DFT results

Q: What does a Pourbaix diagram (r2SCAN+U, with tabulated energies of ions and oxides) give for Ca2Mn3O8 in C2/m?
A: The highest atomic fraction in aqueous or gaseous species (excluding O and H atoms) at pH 14 over the potential range 0.6 to 1.5 V is 100 %, the Pilling–Bedworth ratio for the O-containing solids formed at the material's least stable point from 0.6 to 1.5 V at pH 14 is 0.0 and the highest energy above the Pourbaix hull at pH 14 for potentials from 0.6 to 1.5 V is 0.10 eV per atom.

Q: What does a Pourbaix diagram (r2SCAN+U, with tabulated energies of ions and oxides) give for CeMn2O6 in P-31m?
A: The highest atomic fraction in aqueous or gaseous species (excluding O and H atoms) at pH 14 over the potential range 0.6 to 1.5 V is 67 % and the Pilling–Bedworth ratio for the O-containing solids formed at the material's least stable point from 0.6 to 1.5 V at pH 14 is 0.4.

Q: What does a Pourbaix diagram (r2SCAN+U, with tabulated energies of ions and oxides) give for rhombohedral MgNi<sub>2</sub>TeO<sub>6</sub> in R3, No. 146?
A: The highest atomic fraction in aqueous or gaseous species (excluding O and H atoms) at pH 14 over the potential range 0.6 to 1.5 V is 75 % and the Pilling–Bedworth ratio for the O-containing solids formed at the material's least stable point from 0.6 to 1.5 V at pH 14 is 0.4.